crystal	space group	functional	remark	bulk modulus [GPa]	observed
Ni2Pd2GeSi3	Pm	PET-OMat-S (machine-learned potential)	-	142	-
InGa3Te2SeS	Cm	MACE-MPA-0+D3(BJ) (machine-learned potential)	-	28	-
trigonal BrPZn2	P3m1, #156	PBE+D3(BJ)	-	37	-
cubic Hg3IS	Pm-3m, #221	PET-OMAD-S (machine-learned potential)	-	31	-
trigonal As3BrCa6Cl2	P31m, #157	DFT-PBEsol	-	36	-
orthorhombic Al5As4InSb2	C222, #21	SevenNet-l3i5 (machine-learned potential)	-	58	-
monoclinic GeN4Si2	P21/m, #11	PET-OMat-S+D3(BJ) (machine-learned potential)	-	216	-
monoclinic zirconium tin sulfide ZrSnS4	P2/m, #10	PBE+D3(BJ)	-	35	-
orthorhombic molybdenum tantalum niobium oxide Mo2TaNbO8	Cmm2, #35	CHGNet 0.3.0 (machine-learned potential)	doubtful: it relaxed to a cell whose proportions differ from the given one's by over 8%	169	-
triclinic As3Ga4In2P3	P1, #1	DFT-PBEsol	-	71	-
cubic cesium iodide	Fm-3m, #225	DFT (r2SCAN)	-	10	CsI (CsCl type, Pm-3m): bulk modulus 12.5 GPa (300 K, adiabatic, from measured single-crystal constants, ultrasonic pulse)
orthorhombic La-Pt-Au compound La2PtAu	Amm2, #38	PET-OMat-S (machine-learned potential)	-	75	-
orthorhombic cadmium zinc oxide CdZnO2	Pmc21, #26	SevenNet-l3i5 (machine-learned potential)	-	112	-
monoclinic Bi2Sb2Se3Te3	Cm, #8	PET-MAD-S 1.6 (machine-learned potential)	-	25	-
AgCu4Al5	Cm	SevenNet-0 (machine-learned potential)	-	103	-
orthorhombic tungsten molybdenum silicide WMoSi4	Cmmm, #65	DFT-PBE	-	212	-
orthorhombic tantalum niobium germanide TaNb2Ge6	C222, #21	PET-MAD-S 1.6 (machine-learned potential)	-	139	-
tetragonal PZT 50/50	P4/mmm, #123	DFT (r2SCAN)	-	183	PbZr0.5Ti0.5O3 (alloy): bulk modulus 76 GPa (ceramic, sample possibly porous)
trigonal SSe2Te3Zn6	P31m, #157	PET-MAD-S 1.6 (machine-learned potential)	-	54	-
tetragonal strontium lead titanium oxide SrPb2Ti3O9	P4mm, #99	DFT-PBE	-	60	-
monoclinic As2Ga2In3P3	Cm, #8	DFT-PBE	-	60	-
cubic strontium zirconate	Pm-3m, #221	LDA+U	-	176	SrZrO3 (Pnma): bulk modulus 157 GPa (powder, quoted from McKnight et al. and Knight and Bull)
SnSi7C4Ge4	P3m1	PET-OMat-S (machine-learned potential)	-	98	-
monoclinic molybdenum diphosphide	C2/m, #12	MACE-MPA-0 (machine-learned potential)	-	167	MoP2 (Cmc21): bulk modulus 238 GPa (equation-of-state fit to compression data)